Rb2Pd3Te4 (Fddd)
functional: MACE-MPA-0 (machine-learned potential)
mean atomic volume: 32.0 A^3/atom

Ag2 Cu1 S2 Ta1 Te2 (Cmm2)
functional: DFT (PBE)
mean atomic volume: 28.4 A^3/atom

Bi1 Cu4 P3 S4 (Pm)
functional: PET-MAD-S 1.6 (machine-learned potential)
mean atomic volume: 19.0 A^3/atom

Hf1 Li2 O3 (C2/m)
functional: DFT (LDA)
mean atomic volume: 10.2 A^3/atom

O12 Si3 Sn2 Ti1 (P2)
functional: rigid-ion Morse (force field)
mean atomic volume: 16.3 A^3/atom

ilmenite-type LiTaO3
functional: DFT (PBEsol)
mean atomic volume: 11.1 A^3/atom
experiment: LiTaO3 (R3c): volume = 10.57 Å³/atom (293 K, diffraction)

Ca1 H2 (P4_2/mnm)
functional: DFT (PBEsol)
mean atomic volume: 15.2 A^3/atom
experiment: Ca1 H2 (Pnma): volume = 12.25 Å³/atom (150 K, diffraction)

Bi3 Sb1 Te6 (Pm)
functional: PBE+D3(BJ)
mean atomic volume: 33.3 A^3/atom

Mg1 O3 Sn2 (P2_1/m)
functional: PET-OMat-S+D3(BJ) (machine-learned potential)
mean atomic volume: 14.8 A^3/atom

As1 Mn1 O4 (Cmcm)
functional: MACE-MPA-0 (machine-learned potential)
mean atomic volume: 12.6 A^3/atom
experiment: As1 Mn1 O4 (P21/c): volume = 11.89 Å³/atom (293 K, diffraction)

GeSi5 (Imm2)
functional: DFT (PBE)
mean atomic volume: 20.9 A^3/atom

Hf1 O5 W1 (Pm)
functional: DFT (PBEsol)
mean atomic volume: 12.8 A^3/atom

Ge1 Mg1 N2 (P3m1)
functional: RPBE
mean atomic volume: 12.7 A^3/atom

Co2CuAuIn3Al3 (Pm)
functional: revPBE
mean atomic volume: 18.0 A^3/atom

ordered Si0.5Ge0.5 (P2_1)
functional: GFN1-xTB (tight binding)
mean atomic volume: 24.8 A^3/atom

ordered PbZr0.5Ti0.5O3 (I4mm)
functional: DFT (PBE)
remark: doubtful
mean atomic volume: 14.1 A^3/atom

Sc1 Si4 Sr1 (I-4m2)
functional: PET-OMat-S (machine-learned potential)
mean atomic volume: 20.2 A^3/atom

ordered ZnTe0.5Se0.5 (P-4m2)
functional: Stillinger-Weber (force field)
mean atomic volume: 25.6 A^3/atom

In1 N6 Sc5 (C2/m)
functional: DFT (LDA)
mean atomic volume: 11.2 A^3/atom

ordered Si2.5Sn0.25Ge0.25C2 (P1)
functional: PET-OMat-S (machine-learned potential)
mean atomic volume: 12.9 A^3/atom

ordered Cd0.5Zn0.5Se (P3m1)
functional: Stillinger-Weber (force field)
mean atomic volume: 25.1 A^3/atom

Pd1 Te2 (Pa-3)
functional: DFT (PBE)
mean atomic volume: 24.9 A^3/atom
experiment: Pd1 Te2 (P-3m1): volume = 23.90 Å³/atom (113 K, diffraction)

HfSnGeSiO8 (P-1)
functional: DFT (r2SCAN)
mean atomic volume: 10.4 A^3/atom

Co1 Fe1 Ni1 (I4mm)
functional: MEAM (force field)
mean atomic volume: 11.3 A^3/atom